Computed values

crystal & symmetry & system & experimental value & method & remark & result \\
\hline
Nb4VGe3 & I4/mcm & (101) surface, 11.2 Å film & - & r2SCAN meta-GGA & - & calculated electronic band gap 0.0 eV \\
rhombohedral La4O & R-3m & Ba_La center (12-fold site), 1 in 28 & - & DFT (PBEsol) & - & density of states within about 0.4 eV of the Fermi energy 1.073 states/eV per atom \\
tetragonal BaCaSb & P4/nmm & - & - & DFT (PBEsol) & - & cell volume per atom 36 Å3/atom \\
trigonal Mg3AuAg2 & P-3m1 & - & - & MS-B86bl & - & density of states within about 0.4 eV of the Fermi energy 0.262 states/eV per atom \\
CsSc2F7 & Cmmm & neutral F vacancy (site 3 of 3), 30-atom cell & - & r2SCAN+D3(BJ) & - & net μ_spin per cell 1 Bohr magnetons; maximum local spin moment 0.143 Bohr magnetons \\
orthorhombic CoAsO4 & Imma & (1 1 0) surface, 6.0 Å film & - & DFT-LDA & - & calculated minimum direct energy gap 0.505 eV \\
monoclinic ZrSnTe4 & P2/m & - & - & HSE06+D3(BJ) & doubtful: it includes the strain energy of another functional's geometry & formation energy per atom -0.5 eV per atom \\
double perovskite Ba2CdWO6 & - & Ga_Cd center, 1 in 4 & - & r2SCAN+D3(BJ) & - & calculated largest spacing between adjacent energy levels near the Fermi level 3.110 eV; calculated HOMO-LUMO gap 0.000 eV \\
tetragonal diiron boride (Fe2B) & I4/mcm & Ni_Fe center, 1 in 16 & - & r2SCAN meta-GGA & - & density of states within about 0.4 eV of the Fermi energy 0.459 states/eV per atom; near-EF spin polarization -41.28 %; net μ_spin per cell 34.77 Bohr magnetons; maximum local spin moment 2.584 Bohr magnetons \\
monoclinic Pd5Se & C2/m & (0 1 0) surface, 10.8 Å film & - & DFT (PBEsol) & - & surface formation energy 1.2 J/m2 \\
tetragonal HfZrIr6 & P4/mmm & - & - & HISS & - & density of states within about 0.4 eV of the Fermi energy 0.432 states/eV per atom \\
orthorhombic Pb6SeTe5 & Pmmm & neutral V_Pb center (site 2 of 4), 24-atom cell, from the pure elements & - & r2SCAN meta-GGA & - & defect formation energy 2.3 eV \\
monoclinic Ta10BiSb & C2/m & - & - & SevenNet-l3i5 (machine-learned potential) & doubtful: it relaxed to a cell whose proportions differ from the given one's by over 8% & polycrystalline transverse sound velocity 1.172 km s⁻¹; Debye temperature from elastic constants 149.1 K \\
tetragonal LiYS2 & I4_1/amd & (1 0 1) surface, 9.7 Å film & - & WC & doubtful: it includes the strain energy of another functional's geometry & surface formation energy 0.6 J/m2 \\
monoclinic PdCu4 & C2/m & neutral B_i center, 30-atom cell & - & HSE06 hybrid DFT & - & density of states within about 0.4 eV of the Fermi energy 0.242 states/eV per atom \\
triclinic Sc5SeS5 & P-1 & (0 1 0) surface, 10.9 Å film & - & OFR2 & - & WF 3.4 eV \\
LaZnSi & P63/mmc & (11-20) surface, 6.3 Å film & - & HSE06 hybrid DFT & doubtful: it includes the strain energy of another functional's geometry & surface formation energy 1.3 J/m2 \\
SnS & P4/nmm & (100) surface, 10.4 Å film & SnS (Pnma): ionisation energy = 4.71 eV (single crystal, (100) face, XPS valence band edge and secondary electron cutoff) & r2SCAN-L & - & valence band maximum below the vacuum level 4.9 eV \\
tetragonal MnFe3Si8 & P4/mmm & As_Si center (site 1 of 4), 12.5% As & - & MVS & - & density of states within about 0.4 eV of the Fermi energy 0.393 states/eV per atom; near-EF spin polarization 31.74 %; net μ_spin per cell 1.007 Bohr magnetons; maximum local spin moment 0.665 Bohr magnetons \\
1T-zirconium ditelluride & P-3m1 & Pd_Zr center, 1 in 9 & - & PET-OMat-S (machine-learned potential) & doubtful: it includes the strain energy of another functional's geometry & substitution energy E_sub 2.7 eV \\
tetragonal Ti3Mo2Zn & P4/mmm & - & - & DFT (PBEsol) & - & cell volume per atom 15 Å3/atom \\
rhombohedral HfV3C4 & R-3m & (11-20) surface, 6.0 Å film & - & DFT (PBEsol) & - & density of states within about 0.2 eV of the Fermi energy 0.504 states/eV per atom \\
AlBP2 & Pmn21 & (100) surface, 5.2 Å film & - & HISS & - & calculated electronic band gap 1.6 eV \\
monoclinic LaAg5Zn7 & C2 & - & - & r2SCAN meta-GGA & - & density of states within about 0.4 eV of the Fermi energy 0.438 states/eV per atom \\